Q: What does DFT-HSE06 give for GeBi2Te4 [R-3m, no. 166]?
A: The theoretical bandgap is 0.93 eV.
Experiment gives GeBi2Te4 (R-3m) a band gap of 0.2 eV.

Task: estimate the DFT (LDA) result for Sn2SiO2 [I-4m2, no. 119].
Answer: theoretical bandgap 0.00 eV

Q: What does GW (G₀W₀@PBE) give for GeSi2 [Imm2, no. 44] (at 1 GPa)?
A: The theoretical bandgap is 0.98 eV.

Q: What does B3PW91 give for B2 CsCl (-0.75% equibiaxial strain in (111))?
A: The theoretical bandgap is 7.17 eV.
When unstrained CsCl (Pm-3m) is measured, the band gap is 8.1 eV.

Q: What does revTPSS give for MgZn4S3Se2 [R3m, no. 160]?
A: The theoretical bandgap is 1.62 eV.

Task: estimate the DFT-HSE06 result for simple cubic Se (at 4.5 GPa).
Answer: theoretical bandgap 0.00 eV
When Se (hexagonal, P3121) at ambient pressure is measured, the band gap is 1.74 eV (300 K).

Task: estimate the HSE06@PBE result for CdSn3O4 [P4mm, no. 99].
Answer: theoretical bandgap 0.72 eV

Task: estimate the HSE06@PBE result for Be3ZnO3S [Pm, no. 6].
Answer: theoretical bandgap 2.57 eV

Task: estimate the B3LYP result for ScAlIn2O6 [R3].
Answer: theoretical bandgap 4.56 eV

Task: estimate the HSE06@PBE result for Na3ClI2 [P-3m1] (+3% biaxial strain in the (0001) plane, other dimensions held).
Answer: theoretical bandgap 4.16 eV

Q: What does RPBE give for LuGaYN3 [Imm2, no. 44]?
A: The theoretical bandgap is 1.12 eV.

Task: estimate the revPBE result for K2CuSbCl6 [Fm-3m, no. 225].
Answer: theoretical bandgap 0.61 eV

Task: estimate the DFT-r2SCAN result for cubic LaAlO3 (under uniaxial strain of +3% in the [110] direction).
Answer: theoretical bandgap 3.63 eV
As measured, unstrained LaAlO3 (perovskite, R-3c) has a band gap of 5.6 eV.

Task: estimate the GW (G₀W₀@PBEsol) result for Cd2HgF6 [P-3m1, no. 164].
Answer: theoretical bandgap 3.99 eV

Q: What does DFT-PBEsol give for a two-dimensional crystal of TiGePTe2 (+2% in-plane biaxial strain)?
A: The theoretical bandgap is 0.00 eV.

Q: What does DFT-PBE give for SiO2 [P6322, no. 182] (at 6 GPa)?
A: The theoretical bandgap is 5.64 eV.
Experimentally, SiO2 (quartz, P3121) at ambient pressure has a band gap of 9.0 eV (approximate).

Task: estimate the DFT (LDA) result for ScGe2SbTe5 [P3m1].
Answer: theoretical bandgap 0.42 eV

Task: estimate the LAK result for NbTa3Si4 [Pmmm, no. 47].
Answer: theoretical bandgap 0.00 eV

Task: estimate the RPBE result for Zn3O4 [Fd-3m] (-1.2% biaxial strain in the (111) plane).
Answer: theoretical bandgap 0.00 eV

Q: What does PBE0@PBE give for Ge3Si13 [Pm] (+1.5% biaxial strain in the (001) plane)?
A: The theoretical bandgap is 1.70 eV.

Task: estimate the DFT (LDA) result for Zr4CP4 [I4/mmm, no. 139].
Answer: theoretical bandgap 0.00 eV

Q: What does WC give for In3GaS4 [Cmmm]?
A: The theoretical bandgap is 0.00 eV.

Task: estimate the DFT-PBE result for Pb2FeCoO6 [Fm-3m, no. 225].
Answer: theoretical bandgap 0.00 eV

Task: estimate the DFT-PBE result for Mn2SSe [P3m1, no. 156] (+0.8% equibiaxial strain in (10-10)) (remark: not the ground state).
Answer: theoretical bandgap 0.16 eV

Q: What does DFT-PBEsol give for MgSnO2 [P3m1, no. 156]?
A: The theoretical bandgap is 0.00 eV.

Task: estimate the DFT-PBEsol result for CoPt2RuSi4 [Pm, no. 6] (at 4.5 GPa).
Answer: theoretical bandgap 0.00 eV

Task: estimate the HSE03 result for InGaAlP3 [P3m1, no. 156].
Answer: theoretical bandgap 1.82 eV

Task: estimate the HSE06@PBE result for wurtzite ZnO [P63mc] (at 20 GPa).
Answer: theoretical bandgap 2.75 eV
Experiment gives ZnO (wurtzite, P63mc) at ambient pressure a band gap of 3.35 eV (300 K, direct).

Q: What does WC give for SnO2 [P21, no. 4]?
A: The theoretical bandgap is 2.10 eV.
In experiments on SnO2 (P42/mnm), the band gap is 3.64 eV.

Q: What does DFT-PBEsol give for BiTaO4 [Cmmm, no. 65]?
A: The theoretical bandgap is 1.65 eV.
Experimentally, BiTaO4 (P-1) has a band gap of 2.77 eV (powder, UV-visible diffuse reflectance).

Q: What does PBE0@PBE give for Li2CdSnS4 [Pmn21] (+3.6% biaxial strain in the (001) plane)?
A: The theoretical bandgap is 3.39 eV.
As measured, unstrained Li2CdSnS4 (Pmn21) has an optical gap of 3.26 eV (diffuse-reflectance spectroscopy).

Q: What does DFT-HSE06 give for TlBiTeSe [C2/m, no. 12]?
A: The theoretical bandgap is 0.70 eV.